Simulation summary

| Formula | Symmetry | Case | Method | Remark | V/N [Å^3/atom] | experiment |
|---|---|---|---|---|---|---|
| Ti2CoCu intermetallic | P4/mmm, no. 123 | +1% equibiaxial strain in (100) | PBE | - | 14.0 | - |
| rhombohedral Sb | R-3m | - | PBE | - | 31.9 | volume = 30.21 Å³/atom (299 K, diffraction) |
| Hf5AlSiC3 | R3m | - | vdW-DF-C09 | - | 15.2 | - |
| alpha-cesium chloride | - | - | PET-OMAD-S (machine-learned potential) | - | 33.5 | volume = 35.04 Å³/atom (diffraction) |
| Cl2 Ge1 Sb2 Si1 | Pmm2, no. 25 | - | r2SCAN+D3(BJ) | - | 29.6 | - |
| cesium manganese chloride (CsMnCl3) | R-3m, no. 166 | uniaxial strain ∥ [1-100]: +3% | PET-OMat-S (machine-learned potential) | not the ground state | 29.7 | unstrained CsMnCl3 (R-3m): volume = 27.94 Å³/atom (diffraction) |
| TaMoN2 | P-3m1 | -1.6% biaxial strain in the (10-10) plane | PBEsol | - | 10.0 | - |
| Al3 Ba3 Ge2 Si1 | R32, no. 155 | - | SCAN | - | 28.2 | - |
| 2H-SiC | P63mc | -3% uniaxial strain along [1-100] | GFN1-xTB (tight binding) | - | 11.1 | unstrained SiC (P63mc): volume = 10.34 Å³/atom (diffraction) |
| NaMg14Ta intermetallic | P-6m2, no. 187 | - | SCAN | - | 22.1 | - |
| ordered Cd0.2Zn0.8Se | I-4m2, no. 119 | uniaxial strain ∥ [001]: -3% | PBE | - | 24.6 | - |
| hafnium titanium vanadium nitride Hf2Ti2VN5 | I4/mmm, no. 139 | +1% equibiaxial strain in (001) | MACE-MPA-0 (machine-learned potential) | - | 10.6 | - |
| ordered Mg0.5Zn0.5Cl2 | P-4m2, no. 115 | uniaxial strain ∥ [110]: -2% | LDA | - | 22.0 | - |
| Ge1 O8 Zr3 | Immm, no. 71 | uniaxial strain ∥ [010]: -1% | rigid-ion Morse (force field) | - | 11.9 | unstrained Ge1 O8 Zr3 (I-42m): volume = 10.91 Å³/atom (diffraction) |
| C14 TiCr2 | - | - | PBEsol | - | 13.0 | volume = 14.05 Å³/atom (diffraction) |
| lanthanum lutetium aluminum oxide LaLuAl2O6 | I-42m, no. 121 | - | PBEsol | - | 10.3 | - |
| ordered W0.25Mo0.75S2 | Pmm2, no. 25 | - | PET-MAD-S 1.6+D3(BJ) (machine-learned potential) | - | 17.9 | - |
| C1 N1 Nb1 W1 | Cm, no. 8 | - | LDA | - | 10.3 | - |
| Ba4 Hf1 O12 Sn1 Zr2 | P4/mmm, no. 123 | - | MACE-MPA-0 (machine-learned potential) | - | 15.1 | - |
| ordered WS0.75Se1.25 | P3m1, no. 156 | +2% equibiaxial strain in (0001) | r2SCAN+D3(BJ) | - | 20.2 | - |
| Hf1 S1 Se1 | P3m1, no. 156 | uniaxial strain ∥ [0001]: +3% | optB88-vdW | - | 24.6 | - |
| nantokite (copper(I) chloride) | - | initially cubic ZB | PET-MAD-S 1.6 (machine-learned potential) | - | 19.1 | volume = 19.90 Å³/atom (diffraction) |
| As1 La1 Li3 P1 | P3m1, no. 156 | - | SevenNet-0 (machine-learned potential) | - | 18.8 | - |
| gold tin antimonide AuSn8Sb | C222, no. 21 | - | PBE | - | 28.3 | - |
| Al2 As1 Ga1 In1 Sb3 | Pm, no. 6 | uniaxial strain ∥ [010]: -1% | PBEsol | - | 28.5 | - |
| rutile niobium dioxide | - | - | r2SCAN | - | 11.8 | NbO2 (I41/a): volume = 11.69 Å³/atom (diffraction) |
| In6AlP4As3 | R3m | +0.5% uniaxial strain along [0001] | LDA | - | 25.6 | - |
| Nb2Re2Se7Te | Pm | -1.5% biaxial strain in the (001) plane | PBE+D3(BJ) | - | 20.2 | - |
| RuNiSi4 | R-3m | - | PBE | - | 14.3 | - |
| Ga5As3Sb2 | R3m | -1% biaxial strain in the (0001) plane | SevenNet-0 (machine-learned potential) | - | 25.8 | - |
| NbMoN2 | R-3m | - | PBEsol | - | 10.2 | - |
| titanium nitride fluoride (TiNF) | F-43m, no. 216 | - | PBE+U | - | 10.4 | - |